First-principles data

DFT (PBE) predicts that cinnabar-phase CdTe (remark: doubtful: the gap is so narrow that the bands may be crossed or inverted) has a calculated band gap of 0.0 eV. When CdTe (phase not stated) is measured, the band gap is 1.44 eV (298 K, one of two phases listed, phase not identified).
DFT (PBE) gives Y6ScInN8 in C2/m a calculated band gap of 0.6 eV.
r2SCAN+rVV10 predicts that hexagonal Al2SbI in P-6m2, #187 (lattice fixed to that of Ga2SbI) has a calculated band gap of 0.0 eV.
HSE06@PBE predicts that PbSn2C3 in P3m1 (-2% uniaxial strain along [0001]) has a calculated band gap of 0.7 eV.
HSE06@PBE predicts that monoclinic SnGe2SiO8 in C2/m, #12 has a calculated band gap of 4.1 eV.
HSE06 hybrid DFT gives monoclinic Ti2ThO6 in C2/c, #15 a calculated band gap of 4.9 eV.
PBEsol+D3(BJ) gives trigonal AlIn2P2As in P3m1, #156 (lattice fixed to that of In2GaP2As) a calculated band gap of 0.7 eV.
HSE06@PBE gives Zr3Se2S4 in P-1 (-0.5% biaxial strain in the (001) plane) a calculated band gap of 1.6 eV.
LAK predicts that orthorhombic PbSn2Si in Pmm2, #25 (biaxial ε∥ = +0.75%, (001) plane) has a calculated band gap of 0.0 eV.
DFT (PBEsol) predicts that rhombohedral Co3RuSi4 in R3, #146 (ε_[1-100] = -4.5%, uniaxial) has a calculated band gap of 0.0 eV.
SCAN predicts that tetragonal PtAu in P4/mmm, #123 has a calculated band gap of 0.0 eV. In experiments on Au0.5Pt0.5 (alloy), the band gap is 0 eV (metallic, no gap).
DFT (PBEsol) gives monoclinic Ni2PtCoSi4 in Pm, #6 (ε_[100] = +0.8%, uniaxial) a calculated band gap of 0.0 eV.
DFT-LDA predicts that hexagonal MoSSe in P6_3mc, #186 has a calculated band gap of 0.6 eV. When MoSSe (P3m1) is measured, the optical gap is 1.78 eV (film, 1 layer, 0 K, photoluminescence of the neutral exciton).
DFT-LDA gives trigonal Nb3SnC2Ge2 in P3m1, #156 a calculated band gap of 0.0 eV.
PBE0@PBE predicts that Mo4S5SeTe2 in Cm has a calculated band gap of 1.8 eV.
DFT (PBE) predicts that monoclinic Ga3In5Se8 in C2, #5 (lattice fixed to that of In5Ga3Te8) has a calculated band gap of 0.8 eV.
DFT (PBEsol) gives Ta3NbO10 in Amm2 (+1.6% biaxial strain in the (001) plane) a calculated band gap of 2.5 eV.
GW (G0W0@PBE) gives Janus SnSSe in P3m1, #156 a calculated band gap of 1.6 eV. Experiment gives SnSSe (alloy, P-3m1) a band gap of 1.59 eV (nanostructure, diffuse reflectance).
r2SCAN0 gives BiSbSeTe2 in Cm (-2% biaxial strain in the (001) plane) a calculated band gap of 1.0 eV.
HSE06 hybrid DFT gives tetragonal SnSi2 in I-4m2, #119 a calculated band gap of 0.9 eV.
r2SCAN+rVV10 predicts that scheelite-type WPbO4 in I4_1/a, #88 has a calculated band gap of 3.5 eV. When it is measured, the band gap is 3.9 eV (scheelite).
r2SCAN+rVV10 predicts that InGaN2 in P-6m2 (on the lattice of InAlN2) has a calculated band gap of 0.3 eV. When In0.5Ga0.5N (alloy, wurtzite, P63mc) is measured, the band gap is 1.75 eV (film, 295 K, optical absorption).
PW91 gives rock-salt TiC in Fm-3m, #225 ((001)-plane biaxial strain: +1.5%, cell clamped out of plane) a calculated band gap of 0.0 eV.
r2SCAN meta-GGA predicts that cubic Co2BeSi in Fm-3m, #225 (lattice fixed to that of MnCo2Si) has a calculated band gap of 0.0 eV.
B3LYP predicts that HfSi2O6 in C222 (at 3 GPa) has a calculated band gap of 7.0 eV.
HSE06@PBE predicts that alpha-SeBr ((010)-plane biaxial strain: +1.6%, cell clamped out of plane) has a calculated band gap of 1.7 eV.
HSE06@PBE gives orthorhombic tridymite (SiO2) in C2221 (-2% biaxial strain in the (001) plane) a calculated band gap of 7.5 eV. Experimentally, unstrained SiO2 (quartz, P3121) has a band gap of 9.0 eV (approximate).
PBE0@PBE predicts that rhombohedral AlBAs2 in R3m, #160 (ε_[0001] = +3%, uniaxial) has a calculated band gap of 1.4 eV.
B3LYP gives tetragonal CdKSb in P4/nmm, #129 ((001)-plane biaxial strain: -3%, cell clamped out of plane) a calculated band gap of 0.8 eV.
HSE06 hybrid DFT predicts that cubic BaTiO3 in Pm-3m (+5.4% shear strain between [001] and [110]) has a calculated band gap of 3.0 eV. Experimentally, unstrained BaTiO3 (Pm-3m) has a band gap of 3.41 eV (thermal gap from high-temperature equilibrium conductivity (above 600 C), conductivity minimum vs PO2).
SCAN gives a 2D sheet of Pb2SSe a calculated band gap of 1.5 eV.
r2SCAN+D3(BJ) gives tetragonal ScAuO2 in P4/mmm, #123 a calculated band gap of 0.0 eV.